r2SCAN+SOC gives HfY2P3 (#164) a volume of 21 Å³ per atom.
DFT (PBEsol) predicts that Ta4C3Si (#25) has a density of states within about 0.2 eV of the Fermi level of 0.315 states/eV per atom, a shear modulus (Hill average) of 87.18 GPa, a Young's modulus (Hill average) of 234.1 GPa, a Poisson's ratio (Hill average) of 0.342, a longitudinal speed of sound in a polycrystal of 5.320 km/s and a transverse speed of sound in a polycrystal of 2.605 km/s.
DFT (PBEsol) predicts that Ga2Ir (#225) has an elastic Debye temperature of 211.8 K.
DFT (PBEsol) predicts that ordered Ga0.6Al0.4As0.2Sb0.8 (#160) (-2.4% uniaxial strain along [0001]) (remark: without LO-TO splitting) has a highest zone-center phonon of 335 cm⁻¹.
DFT (PBEsol) predicts that CdSe (#136) (remark: without LO-TO splitting) has a highest zone-center phonon of 195 cm⁻¹.
PET-MAD-S 1.6 (machine-learned potential) gives Sn2AlLa (#164) a bulk modulus of 60 GPa.
r2SCANh+SOC gives ordered Cs0.5Rb0.5PbI3 (#31) a theoretical band gap of 2.6 eV.
hybrid DFT (HSE06) gives Ca4TeSBr2 (#10) a density of states within about 0.4 eV of the Fermi level of 0.432 states/eV per atom, a shear modulus (Hill average) of 18.59 GPa, a Young's modulus (Hill average) of 46.49 GPa, a highest zone-centre vibration of the computed cell of 251.6 cm⁻¹, a Poisson's ratio (Hill average) of 0.250 and a longitudinal speed of sound in a polycrystal of 3.941 km/s.
hybrid DFT (HSE06) predicts that ordered Sn0.25Si0.25Ge0.5 (#156) has a density of states within about 0.2 eV of the Fermi level of 0.012 states/eV per atom.
DFT (PBEsol) gives orthorhombic-I HfO2 a formation energy of -3.6 eV per atom. Experimentally, HfO2 (monoclinic, P21/c) has a formation enthalpy of -1144.7 kJ/mol (298 K).
DFT (r2SCAN) gives CdHgSTe (Pmm2) (-0.8% biaxial strain in the (001) plane) a longest distance from Cd to its first shell of neighbours of 2.810 Å and a strain normal to the (001) plane of 1.233 %.
PET-OMat-S (machine-learned potential) predicts that ordered Mg1.5Zn1.5Y2Mn (#139) (remark: doubtful: the cell and its end members may not have kept one structure) has an energy of mixing from Mg3Y2Mn and Zn3Y2Mn in the P4/mmm structure of 29.08 meV/atom.
DFT (PBEsol) gives NaLiO2 (P63/mmc) a static dielectric constant of 7.
DFT (PBEsol) predicts that ZnPtTaLi (#216) has a bulk modulus of 176 GPa.
r2SCAN+D3(BJ)-ATM gives Au2BaSiO3Se (#1) a hole mass (harmonic mean over directions) of 0.651 m_e.
AM05 predicts that Mo2NbZrN4 (#25) (remark: doubtful: it includes the strain energy of another functional's geometry) has a formation energy of -1.2 eV per atom.
DFT-LDA predicts that ordered Ge0.6Si0.4 (#166) has a volume of 21 Å³ per atom.
r2SCAN+D3(BJ)+SOC gives ordered BaS0.2Se0.8 (#71) (remark: doubtful: it includes the strain energy of another functional's geometry) a formation energy of -2.4 eV per atom.
DFT (PBEsol) predicts that Y2BaO4 (#227) (remark: without LO-TO splitting) has a highest zone-center phonon of 556 cm⁻¹.
DFT-LDA predicts that Pt2Ge (I4/mmm) (on the lattice of Pt2Si) has a theoretical band gap of 0.0 eV.
PBEsol+SOC predicts that CaVNiAs2 (I-4m2) has a magnetic moment of 0.2 μB per atom.
BLYP predicts that HgGa4P4Te (R3m) (-3.6% biaxial strain in the (0001) plane) has a theoretical band gap of 0.0 eV.
OFR2 gives BaScIn2 (P4/mmm) a density of states within about 0.2 eV of the Fermi level of 0.766 states/eV per atom and a mean Fermi velocity of 3.989 10⁵ m/s.
DFT (PBEsol) gives rock-salt YN (#225) (+0.5% biaxial strain in the (001) plane) an energy relative to the unstrained cell of 0.860 meV/atom and a mean in-plane stress, positive in tension of 1.899 GPa.
DFT (r2SCAN) gives ilmenite-type NbLiO3 (#148) (+0.5% biaxial strain in the (0001) plane) a volume of 11 Å³ per atom. When unstrained NbLiO3 (R-3) is measured, the volume is 11.26 Å³/atom (diffraction).
DFT (r2SCAN) predicts that In3AlP4 (R3m) (+2.25% shear strain between [11-20] and [0001]) has a theoretical smallest direct gap of 1.462 eV. In experiments on In3AlP4 (alloy, P63mc), the band gap is 2.05 eV (nanostructure, 300 K, cathodoluminescence).
PET-MAD-S 1.6 (machine-learned potential) gives In3Ga3AlSb7 (R3m) (remark: without LO-TO splitting) a highest zone-center phonon of 312 cm⁻¹.
DFT (PBEsol) predicts that Ag2GeSiS4 (Fmm2) (remark: doubtful) has a static dielectric constant of 20.
DFT (r2SCAN) predicts that Sn3HfO8 (#115) (-1% uniaxial strain along [001]) has a lattice constant a of 3.991 Å, a lattice constant c of 10.31 Å, a density of 6.698 g/cm³, a mean distance to the nearest neighbour of 2.054 Å, a shortest distance from Hf to its first shell of neighbours of 2.065 Å and a longest distance from Hf to its first shell of neighbours of 2.128 Å.
DFT (PBEsol) gives In6AgBa (#123) a formation energy of -0.3 eV per atom.
DFT (r2SCAN) predicts that TlLiCu2Br4 (I222) has a hole mass (harmonic mean over directions) of 1.329 m_e.
hybrid DFT (HSE06) predicts that NaPS (#11) has a theoretical band gap of 1.1 eV.